DFT results

Q: What does vdW-DF-C09 give for anatase-type ZrO<sub>2</sub> in I4<sub>1</sub>/amd?
A: The atomic volume is 14.3 Å^3/atom.
Experimentally, ZrO2 (P21/c) has a volume of 11.74 Å³/atom (diffraction).